We ran DFT-HSE06 on AgCdAlTe3 (Cm) and found that its heat of formation is -0.51 eV per atom.
When KScO2 (P63/mmc) is calculated with DFT-PBEsol, the heat of formation is -2.84 eV per atom.
When ordered Mg0.25Cd0.5Zn0.25Te (Cm) is calculated with DFT-HSE06 (remark: doubtful: it includes the strain energy of another functional's geometry), the heat of formation is -0.69 eV per atom.
When Sr4NiS6 (R-3c) is calculated with DFT-r2SCAN, the heat of formation is -1.75 eV per atom.
We ran DFT-HSE06 on Li4ScIn3Te8 (C2/m) and found that its heat of formation is -0.80 eV per atom.
We ran TM on HfTiSnS6 (Cm) (remark: doubtful: it includes the strain energy of another functional's geometry) and found that its heat of formation is -1.18 eV per atom.
As measured, TiCo (Pm-3m) has a formation enthalpy of -82.6 kJ/mol (298 K, direct synthesis calorimetry). We ran DFT (LDA) on TiCo (Pnma) (remark: doubtful: it includes the strain energy of another functional's geometry) and found that its heat of formation is -0.40 eV per atom.
When Pb2CdSeTe2 (P3m1) is calculated with r²SCAN+rVV10+SOC (remark: doubtful: it includes the strain energy of another functional's geometry), the heat of formation is -0.44 eV per atom.
When Fe2Co3Pd3 (P3m1) is calculated with DFT-HSE06 (remark: doubtful: it includes the strain energy of another functional's geometry), the heat of formation is -0.20 eV per atom.
We ran r²SCAN+SOC on W2Ga2Al7 (C2/m) and found that its heat of formation is -0.05 eV per atom.
When Ti6AlGaC (F-43m) is calculated with SevenNet-l3i5 (machine-learned potential), the heat of formation is -0.52 eV per atom.
We ran rev-vdW-DF2 on Nb6Si3S3Te2Se (P31m) and found that its heat of formation is -0.60 eV per atom.
When IrSn4 (P4/nbm) is calculated with DFT-r2SCAN, the heat of formation is -0.14 eV per atom.
When Ca4HfNb3N8 (R-3m) is calculated with r²SCAN+SOC, the heat of formation is -1.48 eV per atom.
We ran DFT-r2SCAN on ScZr3Ru4 (R-3m) and found that its heat of formation is -0.75 eV per atom.
We ran HSE06+D3(BJ) on Sb2SSeI2 (Pm) (remark: doubtful: it includes the strain energy of another functional's geometry) and found that its heat of formation is -0.45 eV per atom.